At the r²SCAN+rVV10 level, trigonal SnZrVS₆ (P3m1, No. 156) (remark: doubtful: it includes the strain energy of another functional's geometry) shows a formation energy from the elements of -1.12 eV/atom.

At the r²SCAN+rVV10 level, α-PbO (P4/nmm) (-1% uniaxial strain along [110]) shows an average transverse strain of 0.402 %.

At the GFN1-xTB (tight binding) level, rhombohedral tungsten disulfide (+4.5% [11̄00]/[112̄0] shear strain) shows a mh* (harmonic average over directions) of 0.605 m_0, a strain energy Es of 8.998 meV per atom and a shear stress component of 3.780 GPa. In experiments on WS2 (single layer, P63/mmc), the hole mass is 0.4 m_e (monolayer, film, 110 K, ARPES).

According to RPA@r²SCAN, tetragonal cobalt digermanide (P4₂/mnm, No. 136) has a formation energy from the elements of 0.07 eV/atom.

According to DFT (PBEsol), orthorhombic Mn₃Co₃Ni₂ (Immm, No. 71) (remark: doubtful) has a density of electronic states g(E) within roughly 0.2 eV on either side of the Fermi level of 1.097 states/eV per atom.

According to CHGNet 0.3.0 (machine-learned potential), orthorhombic SrCuO₂ has a cell volume per atom of 14.6 Å3/atom.

According to PET-OMat-S+D3(BJ) (machine-learned potential), rhombohedral C₄Cl₃CoO₄Pb (R3, No. 146) (remark: without LO-TO splitting) has a maximum zone-center phonon frequency (no LO-TO splitting) of 2112 cm-1.

According to r2SCAN meta-GGA, 3C-barium ruthenate has a calculated band-gap energy of 0.00 eV.

At the HSE06 hybrid DFT level, trigonal Hg₂Be₂SeTe₃ (P3m1, No. 156) shows a calculated band-gap energy of 0.45 eV.

According to HSE06 hybrid DFT, YFeIrSi2 (I-4m2) has a formation energy from the elements of -0.78 eV/atom.

According to DFT (PBEsol), tetragonal Sr₂Ca₂Sb₂Se (I4/mmm, No. 139) (lattice fixed to that of Sr₂Ca₂Sb₂S) has a calculated band-gap energy of 0.67 eV.

At the SevenNet-0 (machine-learned potential) level, trigonal Ga₆P₂BiSb₃ (P3m1, No. 156) shows an incompressibility of 43 GPa.

According to r2SCAN meta-GGA, IrSiP (Pmn21) (-0.75% biaxial strain in the (010) plane) has a strain energy Es of 2.072 meV per atom and a mean in-plane stress (negative in compression) of -2.877 GPa.

At the SevenNet-l3i5 (machine-learned potential) level, tetragonal MgCd₄STe₄ (I4̄m2, No. 119) (lattice fixed to that of MgHg₄STe₄) shows an incompressibility of 34 GPa.

According to DFT-LDA, monoclinic Pb₆SnS₃Se₄ (Cm, No. 8) (remark: doubtful: the gap is so narrow that the bands may be crossed or inverted) has a calculated Eg^dir of 0.082 eV.

According to revTPSS, tetragonal In₂GaP₂As (I4mm, No. 107) has a cell volume per atom of 20.1 Å3/atom.

At the r2SCAN meta-GGA level, rhombohedral BaAu₂Si (R3m, No. 160) shows a cell volume per atom of 25.2 Å3/atom.

At the PET-OMat-S (machine-learned potential) level, trigonal HgMnTe₂ (P3m1, No. 156) (remark: not the ground state) shows a lowest optical-branch frequency at the BZ center (negative for an imaginary mode) of 26.32 cm-1.

According to rVV10, monoclinic C₂H₆N₄Se₂ (P2₁/c, No. 14) has a lowest optical-branch frequency at the BZ center (negative for an imaginary mode) of 54.00 cm-1.

According to DFT (PBEsol), trigonal In₂Ga₂N₃As (P3m1, No. 156) (+0.8% [0001] uniaxial strain) has a calculated band-gap energy of 0.00 eV.

At the HSE06 hybrid DFT level, hexagonal Cd₄ZnGaN₂ (P6̄m2, No. 187) (lattice fixed to that of Co₄ZnGaN₂) shows a density of electronic states g(E) within roughly 0.2 eV on either side of the Fermi level of 0.297 states/eV per atom.

According to r²SCAN+D3(BJ), rhombohedral TiSHI (R3m, No. 160) has an average electron effective mass of 1.29 m_0.

At the PET-OMat-S (machine-learned potential) level, tetragonal Ru₂CoPt₄Ag (P4/mmm, No. 123) shows a cell volume per atom of 14.8 Å3/atom.

At the r2SCAN meta-GGA level, rhombohedral Al₈PAs₅Sb₂ (R3m, No. 160) (+0.5% equibiaxial strain in (112̄0)) shows a mh* (harmonic average over directions) of 0.293 m_0, a strain energy Es of 0.566 meV per atom and a mean in-plane stress (negative in compression) of 0.755 GPa.